| Compound | Symmetry | System | Method | Remark | Result | lab value |
|---|---|---|---|---|---|---|
| anion-first Al₂AsSb/Ge₃Sn interface with Ge₃Sn under −1.2% strain | - | - | DFT (PBEsol) | - | size of the barrier's strain 1.62 % | - |
| Al₄Ca | #139 | - | r2SCAN meta-GGA | - | formation energy -0.22 eV per atom | - |
| KSbO₃ | #148 | - | r2SCAN meta-GGA | - | net magnetic moment 0.00 μB per atom | - |
| AlOCl | Pmmn | (001) surface | HSE06, with the vacuum from r2SCAN+rVV10 | - | ionisation energy by HSE06 8.86 eV; electron affinity by HSE06 1.60 eV | - |
| GaPd₅P | #123 | - | r2SCAN meta-GGA | - | net magnetic moment 0.00 μB per atom | - |
| Th₂N₃H | #156 | - | r2SCAN+rVV10 | - | volume 14.1 Å³ per atom | - |
| Al2Ga2AsSb3 on GaIn3P2As2 at +1% strain, cation first | - | - | PBE | positive if it keeps its carrier in the second material | valence band offset -0.429 eV; conduction band offset 0.263 eV | - |
| YCCl | #12 | - | r2SCAN+rVV10 | - | formation energy -1.54 eV per atom | - |
| CoRbS₂ | #166 | - | r2SCAN+rVV10 | - | formation energy -0.78 eV per atom | - |
| Cu₄CsTeSe₂ | #129 | - | r2SCAN meta-GGA | - | volume 21.4 Å³ per atom | - |
| PbAu₄Th | #216 | - | r2SCAN meta-GGA | - | net magnetic moment 0.00 μB per atom | - |
| AgK₂P | #63 | - | r2SCAN+rVV10 | - | formation energy -0.44 eV per atom | - |
| HfO2: polar orthorhombic HfO2 with 1 N and 3 H added, and 1 O removed, in charge state −1, structure b39e99 | - | - | r2SCAN meta-GGA | - | energy from the start -1.29 eV | - |
| LaBO3 | Pnma | interstitial H | r2SCAN meta-GGA | - | binding energy of one added H atom -2.65 eV; volume that one added H atom takes up 3.4 Å³; change of the cell's net moment with one H atom added 1 μB | - |
| Rh₃Ru₃CaP₄ | #187 | - | r2SCAN meta-GGA | - | net magnetic moment 0.00 μB per atom | - |
| BiZnBaSb | #139 | (1 0 2) surface | r2SCAN+rVV10 | - | surface energy 0.63 J/m² | - |
| schafarzikite-type ZnSb₂O₄ | - | - | r2SCAN meta-GGA | - | volume 15.6 Å³ per atom | volume 15.28 Å³/atom (diffraction) |
| wolframite-type GaTaO4 | P2/c | neutral O vacancy | r2SCAN meta-GGA | - | change of the net moment by a vacancy 0.00 μB | - |
| FeCoSr₂O₆ | #139 | - | r2SCAN+U | - | largest atomic moment 3.29 μB; magnetisation 0.72 T; size of the spin polarisation at Fermi level 64 % | SrFe0.5Co0.5O3 (alloy, Pm-3m): saturation moment per atom 0.6 μB |
| CrB-type YSi | #63 | (0 1 0) surface | DFT (PBE) | - | work function 2.42 eV | - |
| Pd₂Li₃H₂ | #139 | - | r2SCAN meta-GGA | - | net magnetic moment 0.00 μB per atom | - |
| ZnTe, doped with 10^20.47 cm⁻³ As, grown at 1000 °C with anion share 0.22 and 10^0 bar of hydrogen, annealed at 450 °C | - | - | r2SCAN | - | log10 of the holes per cm³ 20.47; log10 of the solubility per cm³ 20.49; supersaturation -0.0111 eV | - |
| NV⁻ in 3C-SiC with side C at (+1.2, +2, −2)% strain | - | - | PBE (216 sites) | - | zero-field splitting D 740.9 MHz; rhombic splitting E 230 MHz; contact coupling a of ¹³C at C1 48.9 MHz | - |
| Al₆Ca₂O₁₁ | #136 | - | r2SCAN meta-GGA | - | formation energy -3.29 eV per atom | - |